{"compound": "cubic W", "space_group": "Pm-3n, #223", "system": "+0.75% (001) biaxial strain", "method": "DFT-PBEsol", "remark": "without LO-TO splitting", "highest zone-center phonon [cm⁻¹]": 253}
{"compound": "trigonal CsPbInCl6 (cesium lead indium chloride)", "space_group": "P312, #149", "system": "uniaxially strained by -0.8% along [11-20]", "method": "r²SCAN+rVV10", "volume [Å³ per atom]": 35.8}
{"compound": "rhombohedral CsYSSe", "space_group": "R3m, #160", "method": "DFT-PBEsol", "lowest optical phonon at the zone centre (negative if imaginary) [cm⁻¹]": 59.77, "mean lattice thermal conductivity at 300 K [W/(m K)]": 2.773, "lattice thermal conductivity across the c axis at 300 K [W/(m K)]": 3.243, "lattice thermal conductivity along the c axis at 300 K [W/(m K)]": 1.834, "mean lattice thermal conductivity at 300 K with a single isotope of each element [W/(m K)]": 2.791}
{"compound": "rhombohedral BaSnO3 (barium tin oxide)", "space_group": "R-3, #148", "method": "DFT-r2SCAN", "volume [Å³ per atom]": 16.2, "experiment": "BaSnO3 (Pm-3m): volume 13.87 Å³/atom (diffraction)"}
{"compound": "wurtzite AlN", "space_group": "P63mc", "method": "vdW-DF2", "volume [Å³ per atom]": 11.1, "experiment": "volume 10.43 Å³/atom (diffraction)"}
{"compound": "MoSi2-type Ti2Pd", "method": "DFT-HSE06", "density of states within about 0.2 eV of the Fermi level [states/eV per atom]": 0.498, "mean Fermi velocity [10⁵ m/s]": 5.366}
{"compound": "Cs2CaMgF6", "space_group": "Fm-3m", "method": "PBE0-1/3", "calculated smallest direct gap [eV]": 11.15}
{"compound": "triclinic Cd4Zn2Se2Te3S", "space_group": "P1, #1", "system": "+2% (100) biaxial strain", "method": "Stillinger-Weber (force field)", "volume [Å³ per atom]": 29.0}
{"compound": "scheelite-type LuVO4", "system": "at 10 gigapascals", "method": "HSE12s", "calculated band gap [eV]": 4.79, "experiment": "LuVO4 (I41/amd) at ambient pressure: band gap 3.79 eV (normal-incidence reflectance maximum)"}
{"compound": "hexagonal Pr-Pd-Sn compound PrPdSn", "space_group": "P-62m, #189", "method": "PBEsol+U+SOC", "density of states within about 0.2 eV of the Fermi level [states/eV per atom]": 0.296, "largest spin moment on one atom [μB]": 1.906, "largest orbital moment on one atom, in size [μB]": 0.846}
{"compound": "tetragonal Mg-Zr-Ru-Au compound MgZrRuAu", "space_group": "P4mm, #99", "method": "TM", "volume [Å³ per atom]": 17.3}
{"compound": "rock salt InP", "method": "DFT (LDA)", "volume [Å³ per atom]": 20.1, "experiment": "InP (F-43m): volume 25.41 Å³/atom (diffraction)"}
{"compound": "rhombohedral In3Al2PAs4", "space_group": "R3m, #160", "method": "DFT-r2SCAN", "remark": "without LO-TO splitting", "highest zone-center phonon [cm⁻¹]": 371}
{"compound": "GaAl4P5", "space_group": "I-4", "system": "-0.5% biaxial strain in the (110) plane", "method": "DFT-r2SCAN", "volume [Å³ per atom]": 20.4}
{"compound": "ZnSc2SeS3", "space_group": "Cm", "system": "on the lattice of ZnGa2SeS3", "method": "DFT-r2SCAN", "remark": "without LO-TO splitting", "highest zone-center phonon [cm⁻¹]": 408}
{"compound": "trigonal Ni-Au-Sn compound NiAuSn2", "space_group": "P-3m1, #164", "method": "DFT (LDA)", "lowest optical phonon at the zone centre (negative if imaginary) [cm⁻¹]": 92.88}
{"compound": "tetragonal Al8NP7", "space_group": "P-4m2, #115", "method": "DFT-r2SCAN", "calculated smallest direct gap [eV]": 1.324}
{"compound": "orthorhombic CoBiSe (cobalt bismuth selenide)", "space_group": "Pmn21, #31", "system": "in the unit cell of CoBiTe", "method": "WC", "density of states within about 0.2 eV of the Fermi level [states/eV per atom]": 0.496}
{"compound": "monoclinic ZrSeTe", "space_group": "C2/m, #12", "system": "uniaxially strained by +0.8% along [100]", "method": "r²SCAN+rVV10", "lattice constant a [Å]": 14.62, "lattice constant b [Å]": 3.891, "lattice constant c [Å]": 6.738, "density [g/cm³]": 5.740, "mean distance to the nearest neighbour [Å]": 2.756, "shortest distance from Se to its first shell of neighbours [Å]": 2.679}
{"compound": "monoclinic AsFCl2", "space_group": "Cm, #8", "system": "at 3 gigapascals", "method": "DD-RSH-CAM", "calculated smallest direct gap [eV]": 5.420}
{"compound": "CaTiV2O8", "space_group": "I-4m2", "system": "on the lattice of CaZrV2O8", "method": "DFT-HSE06", "calculated smallest direct gap [eV]": 2.944}
{"compound": "trigonal BaLaPd2P2 (barium lanthanum palladium phosphide)", "space_group": "P-3m1, #164", "method": "DFT-HSE06", "formation energy [eV per atom]": -1.34}
{"compound": "LiInO2", "space_group": "R-3m", "method": "DFT-r2SCAN", "volume [Å³ per atom]": 10.9}
{"compound": "monoclinic K2AuAgS2 (potassium gold silver sulfide)", "space_group": "C2/m, #12", "method": "EV93", "mean electronic relative permittivity": 4.118, "long-wavelength refractive index (mean over directions)": 2.029}